Q: What does PET-OMAD-S (machine-learned potential) give for ZrIrP (zirconium iridium phosphide) (F4̄3m, No. 216) (remark: without LO-TO splitting)?
A: The top optical phonon is 252 cm⁻¹.

Q: What does DFT (PBEsol) give for Sr3CuAg2As3 (R32) (remark: without LO-TO splitting)?
A: The top optical phonon is 225 cm⁻¹.

Q: What does rVV10 give for H₂InCl₅ (P1, No. 1) (in the H₂GaCl₅ lattice) (remark: without LO-TO splitting)?
A: The top optical phonon is 2612 cm⁻¹.

Task: estimate the DFT (r2SCAN) result for MgRuO₄ (magnesium ruthenium oxide) (Pnc2, No. 30) (+1.6% biaxial strain in (001), no Poisson relaxation) (remark: without LO-TO splitting).
Answer: top optical phonon 700 cm⁻¹

Q: What does PET-OMat-S (machine-learned potential) give for Fe₂BaPAs (I4mm, No. 107) (+1.5% uniaxial strain parallel to [100]) (remark: without LO-TO splitting)?
A: The top optical phonon is 401 cm⁻¹.

Q: What does DFT (PBEsol) give for intermetallic TaVMoRu (F4̄3m, No. 216) (remark: without LO-TO splitting)?
A: The top optical phonon is 240 cm⁻¹.

Task: estimate the hybrid DFT (HSE06) result for intermetallic MgTi₂Mo (P4/mmm, No. 123) (remark: without LO-TO splitting).
Answer: top optical phonon 310 cm⁻¹

Q: What does SevenNet-0 (machine-learned potential) give for LuZnGa2 (P4/mmm) (remark: without LO-TO splitting)?
A: The top optical phonon is 141 cm⁻¹.

Task: estimate the EAM (force field) result for intermetallic MoPt₂Cu (Pmmm, No. 47) (remark: without LO-TO splitting).
Answer: top optical phonon 205 cm⁻¹

Task: estimate the DFT (r2SCAN) result for M'-YTaO4 (P2/c) (-1% biaxial strain in the (100) plane) (remark: without LO-TO splitting).
Answer: top optical phonon 818 cm⁻¹
Experimentally, unstrained YTaO4 (M' (modified monoclinic), P2/c) has a highest zone-centre phonon of 818 cm⁻¹ (powder, Raman-active modes only, Raman spectroscopy).

Q: What does DFT (PBEsol) give for YHf₂TaO₈ (yttrium hafnium tantalum oxide) (I4̄m2, No. 119) (in the YGe₂TaO₈ lattice) (remark: without LO-TO splitting)?
A: The top optical phonon is 1057 cm⁻¹.

Q: What does HSEsol give for SrCo₂Ge₂ (strontium cobalt germanide) (I4/mmm, No. 139) (remark: without LO-TO splitting)?
A: The top optical phonon is 318 cm⁻¹.

Task: estimate the hybrid DFT (HSE06) result for In₂O₃ (indium oxide) (P6₃/mmc, No. 194) (remark: without LO-TO splitting).
Answer: top optical phonon 619 cm⁻¹
When In2O3 (Ia-3) is measured, the highest zone-centre phonon is 636 cm⁻¹ (at 10 K, by Raman spectroscopy, on a single crystal).

Task: estimate the DFT (PBEsol) result for intermetallic SrMgCd₅ (I4̄m2, No. 119) (remark: without LO-TO splitting).
Answer: top optical phonon 263 cm⁻¹

Task: estimate the DFT (PBEsol) result for intermetallic TiRhAu (C2/c, No. 15) (remark: without LO-TO splitting).
Answer: top optical phonon 241 cm⁻¹

Q: What does DFT (r2SCAN) give for A15 V₃Si (Pm3̄n, No. 223) (ε = +1.6% along [111], all other strain components zero) (remark: without LO-TO splitting)?
A: The top optical phonon is 350 cm⁻¹.